Simulation summary

Experimentally, unstrained ZnTe (F-43m) has a band gap of 2.26 eV (298 K). According to HSE06@PBE, ZnTe ((001) in-plane biaxial strain of +0.75%) has a calculated energy band gap of 2.1 eV.
According to PET-OMat-S (machine-learned potential), PbZnS2 (P3m1, trigonal) has a lowest zone-center optical phonon frequency (negative if imaginary) of 31.64 cm⁻¹.
According to r2SCAN, NbO2 (I41/a) (-2.4% uniaxial strain along [001]) has an average transverse strain of 0.843 %.
According to MACE-MPA-0 (machine-learned potential), CoAg2Cu (P2/m, monoclinic) has a volume per atom of 15 Å³ per atom.
As measured, unstrained SiC (P3m1) has a volume of 10.34 Å³/atom (diffraction). At the GFN1-xTB (tight binding) level, 21R-SiC ((11-20) in-plane biaxial strain of +1%) shows a volume per atom of 11 Å³ per atom.
According to PBEsol, CdHgTe2 (P4/mmm, tetragonal) has a volume per atom of 27 Å³ per atom.
In the lab, Sr3Ru2O7 (I4/mmm) shows a = 3.89, c = 20.552 Å (diffraction). At the PBE level, Sr3Ru2O7 (I4/mmm) shows a length of lattice vector a of 3.971 Å, a unit-cell parameter c of 20.44 Å, a volumetric mass density of 5.948 g/cm^3 and a mean nearest-neighbour (NN) spacing of 2.136 Å.
According to PBEsol, TaHf2Si3C6 (P3m1, trigonal) has a volume per atom of 13 Å³ per atom.
According to LDA, L21 FeCo2Ge (remark: without LO-TO splitting) has a highest phonon wavenumber at q = 0 (without LO–TO splitting) of 260 cm⁻¹.
At the PBE level, AgAl (R-3m, rhombohedral) (under uniaxial strain of +0.8% in the [0001] direction) shows an average transverse strain of -0.238 %.
According to PBEsol, MgZnO2 (Pmmn) (-1% biaxial strain in the (010) plane) has an elastic strain energy of 1.909 meV atom⁻¹ and an average in-plane normal stress (+ tensile, − compressive) of -3.054 GPa.
At the EAM (force field) level, TiFe5Co6 (P2/m, monoclinic) (remark: without LO-TO splitting) shows a highest phonon wavenumber at q = 0 (without LO–TO splitting) of 350 cm⁻¹.
At the WC level, Ga3PSb2 (Imm2, orthorhombic) ((010) in-plane biaxial strain of -3.6%) shows a volume per atom of 24 Å³ per atom.
According to PET-MAD-S 1.6 (machine-learned potential), K2Mg3Ga3 (R3m, rhombohedral) has an E_f of 0.1 eV per atom.
At the GW (G0W0@PBEsol) level, YScSi2O7 (C2, monoclinic) ((010) in-plane biaxial strain of +1%) shows a calculated lowest direct bandgap of 7.380 eV.
At the optB88-vdW level, NbTiMoN3 (Amm2, orthorhombic) shows a volume per atom of 10 Å³ per atom.
At the LDA level, a 2D form of HfSe2 (uniaxial ΔL/L0 = +1.6% along the in-plane direction orthogonal to a shortest lattice vector) shows an ionization energy of 5.6 eV.
Experiment gives unstrained SrTiO3 (Pm-3m) a volume of 11.91 Å³/atom (diffraction). According to rigid-ion Morse (force field), cubic SrTiO3 (under uniaxial strain of -0.5% in the [001] direction) has a volume per atom of 12 Å³ per atom.
According to PBEsol, Hf5NbC4 (P-3m1, trigonal) (remark: doubtful: the k-mesh, or the interpolation on it, may be too coarse) has an electronic density of states near the Fermi level (within about 0.2 eV) of 0.325 states/eV per atom.
According to MACE-MPA-0 (machine-learned potential), Cu2ZnSnS4 (I-4, tetragonal) ((001) in-plane biaxial strain of +1.6%) has an elastic strain energy of 1.986 meV atom⁻¹ and an average in-plane normal stress (+ tensile, − compressive) of 0.969 GPa.
Measurements on unstrained CuAl0.5Ga0.5O2 (alloy, R-3m) find a band gap of 2.84 eV (optical absorption). According to HSE06, Cu2GaAlO4 (P2/m, monoclinic) (keeping the Cu2InAlO4 lattice) has a calculated energy band gap of 2.5 eV.
At the optB88-vdW level, CrSbI (P-6m2, hexagonal) shows a calculated energy band gap of 0.0 eV.
Experimentally, AlN (P63mc) has a formation enthalpy of -318 kJ/mol (hexagonal, 298 K). At the PBE level, wurtzite AlN (P63mc) shows an E_f of -1.4 eV per atom.
According to PBEsol, Mg4CdPdAs4 (Pm, monoclinic) has an electronic density of states near the Fermi level (within about 0.2 eV) of 0.296 states/eV per atom.
According to PBE, Y2Si3O9 (P63/mcm, hexagonal) has a calculated energy band gap of 4.9 eV.
At the PET-OMat-S (machine-learned potential) level, NiCuZn2 (Pmmm, orthorhombic) shows a lowest zone-center optical phonon frequency (negative if imaginary) of 125.6 cm⁻¹.
At the PBEsol level, Ba2BiNbO6 (P4/mmm, tetragonal) (5 GPa) shows an electronic density of states near the Fermi level (within about 0.2 eV) of 0.138 states/eV per atom.
At the TPSS level, WMo3 (Pmma, orthorhombic) (under uniaxial strain of +3.6% in the [001] direction) shows an electronic density of states near the Fermi level (within about 0.2 eV) of 0.575 states/eV per atom.
As measured, GaSb (F-43m) has a band gap of 0.73 eV (zinc blende, 300 K, direct). At the B3PW91 level, GaSb shows a calculated lowest direct bandgap of 0.715 eV.
According to optB88-vdW, HfZrO4 (I41/a, tetragonal) (under uniaxial strain of -0.8% in the [001] direction) (remark: doubtful) has a mh* (harmonic average over directions) of 1.493 mₑ.
According to B3LYP, FeTeSe (Pmn21, orthorhombic) has a calculated lowest direct bandgap of 1.930 eV.
According to GW (G0W0@LDA), SnSiO4 (Cmmm, orthorhombic) ((010) in-plane biaxial strain of +1.5%) has a calculated lowest direct bandgap of 3.798 eV.